{"formula": "carborundum", "sg": "P6₃mc, no. 186", "case": "(0001) in-plane biaxial strain of +1%, no out-of-plane cell relaxation", "xc": "AM05", "calculated band gap [eV]": 1.81, "experiment": "unstrained SiC (4H polytype, P63mc): band gap = 3.26 eV"}
{"formula": "SiWO₅", "sg": "I4mm, no. 107", "xc": "HSE06 hybrid DFT", "calculated band gap [eV]": 3.09}
{"formula": "Zn₅Pb", "sg": "R32, no. 155", "xc": "DFT-LDA", "calculated band gap [eV]": 0.00}
{"formula": "NaLiNb₂O₆", "sg": "R3, no. 146", "case": "(11-20) in-plane biaxial strain of +3%, no out-of-plane cell relaxation", "xc": "HSE06@PBE", "calculated band gap [eV]": 5.92}